vdW-DF-cx gives tetragonal ordered Ge0.25Si0.75 (space group P-4m2, No. 115) a G_VRH of 56.80 GPa, a Young's modulus (Voigt–Reuss–Hill average) of 138.5 GPa, an elastic tensor component C11 of 166.1 GPa, an elastic tensor component C12 of 26.86 GPa and an elastic tensor component C13 of 53.99 GPa. PET-OMAD-S (machine-learned potential) predicts that AgCu (space group P4/mmm) (remark: without LO-TO splitting) has an ω_max(Γ) of 209 cm^-1. PBE+D3 gives Mg2GeSiN4 (space group P21) (+0.5% biaxial strain in the (010) plane) an electron effective mass m* of 0.30 m0. optB88-vdW predicts that Cs2TeBrF6 (space group Fm-3m) (on the lattice of Cs2SeBrF6) has a DOS near E_F (about ±0.2 eV) of 0.380 states/eV per atom. WC predicts that Co (space group Fm-3m) has a net magnetic moment μ of 1.6 μB per atom. Experimentally, it has a saturation moment per atom of 1.7 μB (fcc, approximate value). CHGNet 0.3.0 (machine-learned potential) predicts that KLaZr2O6 (space group Pmma) (-1.5% biaxial strain in the (001) plane) has a strain energy per atom of 4.482 meV atom⁻¹ and a mean in-plane stress σ_∥ (positive = tensile) of -3.388 GPa. LDA gives orthorhombic ordered ScGa0.5Al0.5 (space group Cmmm, No. 65) (in the Ti2GaAl lattice) a DOS near E_F (about ±0.2 eV) of 0.762 states/eV per atom and a mean Fermi velocity ⟨v_F⟩ of 3.282 10⁵ m/s. PET-OMat-S (machine-learned potential) gives orthorhombic CoPtPdNi (space group Pmmm, No. 47) a bulk modulus B of 176 GPa. PBE+U gives monoclinic Ag4VOsO6 (space group C2, No. 5) a largest atomic spin magnetic moment of 1.890 Bohr magnetons. PBE predicts that cubic ordered Mg0.25Zn0.75O (space group P-43m, No. 215) (uniaxial strain ε = +3% along [001]) has a computed smallest direct gap of 1.223 eV. In the lab, Mg0.25Zn0.75O (alloy, wurtzite, P63mc) shows a band gap of 3.8 eV (film, 300 K, optical absorption). PBE predicts that tetragonal KLaRu2Se6 (space group P4/mmm, No. 123) has a mean atomic volume of 24 Å³ per atom. SevenNet-l3i5 (machine-learned potential) gives monoclinic Cd5Zn2O7 (space group C2/m, No. 12) a mean atomic volume of 13 Å³ per atom. PBE predicts that CaCdAsI (space group Pmm2) (on the lattice of CaMgAsI) has a lowest zone-centre optic mode frequency (negative when imaginary) of 18.70 cm^-1. rev-vdW-DF2 predicts that orthorhombic GeF2 (space group Pnma, No. 62) (uniaxial strain ε = -1.5% along [010]) has an electron effective mass m* of 0.98 m0. PBEsol predicts that monoclinic ordered Sn0.5Si0.5O2 (space group P21/c, No. 14) (under an applied pressure of 5 GPa) has a cell parameter a of 5.226 Å, a cell length b of 4.522 Å, a cell parameter along the c axis of 5.237 Å, a D_calc of 6.062 g/cc, a nearest-neighbor distance averaged over all atoms of 1.811 Å and a shortest bond length from Si to its first coordination sphere of 1.734 Å. r2SCAN predicts that orthorhombic HfTa2TiO8 (space group Cmmm, No. 65) has a DOS near E_F (about ±0.4 eV) of 0.302 states/eV per atom, a spin polarization near E_F of 58.12 % and a largest atomic spin magnetic moment of 0.837 Bohr magnetons. PET-OMat-S (machine-learned potential) gives orthorhombic Hg3Sb (space group Pmm2, No. 25) (in the Ag3Sb lattice) a G_VRH of 13.64 GPa, a Young's modulus (Voigt–Reuss–Hill average) of 39.74 GPa, a VRH Poisson's ratio of 0.457, a longitudinal sound speed in the polycrystalline material of 3.390 km s⁻¹, an aggregate shear-wave velocity V_S of 0.958 km s⁻¹ and a θ_D from the mean sound velocity of 119.4 K. SCAN gives orthorhombic AgLaI4 (space group Pmc21, No. 26) (remark: doubtful: it includes the strain energy of another functional's geometry) a formation energy per atom of -1.3 eV/atom. LDA predicts that Pb2SnTiO6 (space group P4/mmm) has a mean atomic volume of 12 Å³ per atom. PBEsol gives Al2InGaO6 (space group R3) (at 2 GPa) an electron effective mass m* of 0.29 m0. PBEsol gives monoclinic MoCrSi2 (space group P21, No. 4) a mean atomic volume of 13 Å³ per atom. LDA+SOC gives C11b Hf2Cu (+1.6% equibiaxial strain in (001), other strain components zero) a DOS near E_F (about ±0.2 eV) of 0.557 states/eV per atom and a mean Fermi velocity ⟨v_F⟩ of 3.633 10⁵ m/s. PET-OMat-S (machine-learned potential) predicts that trigonal Pb3S2Se (space group P3m1, No. 156) (remark: doubtful: it relaxed to a cell whose proportions differ from the given one's by over 8%) has a mean atomic volume of 37 Å³ per atom. PBE predicts that zinc-blende GaN (space group F-43m, No. 216) ((001) plane strained biaxially by -0.75%) has a strain energy per atom of 1.051 meV atom⁻¹ and a mean in-plane stress σ_∥ (positive = tensile) of -1.918 GPa.